Calculated properties

We ran PBE on orthorhombic ordered PtGe0.5Si0.5 in Pmn21 and found that its density of states within about 0.2 eV of the Fermi energy is 0.250 states/eV per atom.
We ran PBE+U on triclinic RbS2VO7 in P1 and found that its largest local spin magnetic moment μ_spin is 1.900 μB.
We ran PBE on CrB-type SrSi (+2.4% biaxial strain parallel to (100), zero out-of-plane strain) and found that its calculated band gap is 0.00 eV.
When MoFeIr2B2 in Pmn21 (+2% biaxial strain in the (010) plane) is calculated with PBEsol, the magnetization M is 0.35 Bohr magnetons per atom.
When AlTaO4 in C2/c (+2.25% biaxial strain in the (001) plane, other dimensions held) is calculated with PBEsol (remark: doubtful), the direction-averaged hole mass mh (harmonic mean) is 0.954 mₑ.
We ran LAK on rhombohedral ordered In0.75Ga0.25P in R3m (-2.4% biaxial strain parallel to (0001), zero out-of-plane strain) and found that its conduction-band effective mass is 0.16 mₑ.
When rhombohedral TlAlSSe in R3m is calculated with PBEsol, the unit cell dimension a is 3.653 Å, the unit cell dimension c is 22.59 Å, the crystallographic density Dx is 6.531 g/cm³, the avg. NN distance rNN is 2.668 Å, the shortest Se nearest-neighbour distance is 2.556 Å and the maximum distance from Se to its first-shell neighbors is 2.556 Å.
As measured, Na2MoO4 (Fd-3m) has a volume of 13.50 Å³/atom (298 K, diffraction). We ran PBEsol on spinel Na2MoO4 and found that its average volume per atom is 13.4 A^3/atom.
We ran PBEsol on orthorhombic Nb-Pt-Al compound Nb3Pt2Al7 in Fmmm (lattice fixed to that of Nb3Ni2Al7) and found that its avg. NN distance rNN is 2.683 Å and its average Pt-site bond length (12 nearest neighbors) is 2.774 Å.
When monoclinic Hf5ZrN6 (hafnium zirconium nitride) in C2/m is calculated with PET-OMAD-S (machine-learned potential), the average volume per atom is 11.4 A^3/atom.
In the lab, Se (P3221) shows a volume of 26.10 Å³/atom (diffraction). When trigonal Se is calculated with LDA (remark: doubtful: it relaxed to a cell whose proportions differ from the given one's by over 8%), the average volume per atom is 22.9 A^3/atom.
In experiments on Fe (Im-3m), the volume is 11.77 Å³/atom (300 K, diffraction). When bcc Fe in Im-3m is calculated with LDA, the average volume per atom is 10.4 A^3/atom.
We ran r2SCAN+SOC on BeCdHgSe3 in P3m1 and found that its ΔHf is -0.55 eV per atom.
We ran PET-OMat-S (machine-learned potential) on cubic La-Bi compound LaBi3 in Pm-3m and found that its vL (polycrystal) is 2.852 km s⁻¹, its vt (polycrystal) is 1.489 km s⁻¹ and its Debye temperature ΘD from the average sound velocity is 156.8 K.
When Sn2S3Se in P3m1 is calculated with MACE-MPA-0+D3(BJ) (machine-learned potential), the average volume per atom is 23.1 A^3/atom.
We ran PBEsol on rhabdophane-type NdPO4 and found that its magnetization M is 0.50 Bohr magnetons per atom.
We ran PET-OMAD-S (machine-learned potential) on orthorhombic ordered W0.75Mo0.25O3 in Pmm2 (-2.4% [010] uniaxial strain) and found that its energy difference ΔE with respect to the unstrained lattice is 5.056 meV/atom and its tension-positive uniaxial stress is -4.815 GPa.
We ran r2SCAN on an atomically thin sheet of HfZrSn2Te8 (hafnium zirconium tin telluride) (in-plane strain: +1.5%, biaxial) and found that its electron work function is 5.34 eV.
We ran PBE on orthorhombic LuFe10Si2 (lutetium iron silicide) in Immm and found that its largest local spin magnetic moment μ_spin is 2.350 μB.
We ran TPSS on CoPt3Ni2Si3 in P3m1 (remark: doubtful: it includes the strain energy of another functional's geometry) and found that its ΔHf is -0.30 eV per atom.
We ran PBE+U on monoclinic Ag2NiV2F14 (silver nickel vanadium fluoride) in C2/m and found that its average volume per atom is 13.6 A^3/atom.
As measured, unstrained NbCrN (P4/nmm) has a volume of 11.36 Å³/atom (diffraction). We ran PET-MAD-S 1.6 (machine-learned potential) on Z phase (NbCrN) (biaxially strained by -1.5% in the (001) plane) and found that its average volume per atom is 10.9 A^3/atom.
In the lab, Mg0.5Zn0.5O (alloy) shows a band gap of 4.5 eV (film, metastable solid solution). When tetragonal ordered Mg0.5Zn0.5O in P-4m2 (biaxially strained by +2% in the (001) plane) is calculated with LDA, the calculated band gap is 2.07 eV.
We ran LDA on orthorhombic Cd3SSe2 in Immm and found that its average volume per atom is 21.1 A^3/atom.
We ran PBE on rhombohedral ordered Mg0.5Zn0.5Se in R-3m (pressure: 0.5 GPa) and found that its lowest ω_opt(Γ) (< 0 if imaginary) is 43.68 cm^-1.
When an atomically thin sheet of PbCl2 (lead chloride) is calculated with PBE0@PBE, the calculated minimum vertical band gap is 5.439 eV.
We ran PBE on rhombohedral TiBiFe2O6 (titanium bismuth iron oxide) in R3 (-1.5% [0001] uniaxial strain) (remark: not the ground state) and found that its magnetization M is 0.90 Bohr magnetons per atom.
Measurements on KMgF3 (Pm-3m) find a volume of 12.70 Å³/atom (diffraction). When cubic perovskite KMgF3 in Pm-3m is calculated with RPBE, the average volume per atom is 14.1 A^3/atom.
When cubic Fe-Al compound Fe3Al in Fm-3m is calculated with PBE (remark: without LO-TO splitting), the top zone-centre optical mode is 351 cm^-1.
When cubic KBiHf2O6 (potassium bismuth hafnium oxide) in Fm-3m is calculated with r2SCAN+SOC (remark: doubtful), the direction-averaged hole mass mh (harmonic mean) is 1.636 mₑ.
When orthorhombic SiSe2 (biaxially strained by +0.5% in the (100) plane) is calculated with rev-vdW-DF2, the conduction-band effective mass is 0.59 mₑ.
In experiments on GaAs (P63mc) at ambient pressure, a = 3.989, c = 6.564 Å (powder). In experiments on GaAs (cubic, F-43m) at ambient pressure, the density is 5.31 g/cm³ (298 K). We ran r2SCAN on wurtzite GaAs in P63mc (at 2 GPa) and found that its unit cell dimension a is 3.959 Å, its unit cell dimension c is 6.531 Å, its crystallographic density Dx is 5.420 g/cm³, its avg. NN distance rNN is 2.430 Å and its average As-site bond length (4 nearest neighbors) is 2.433 Å.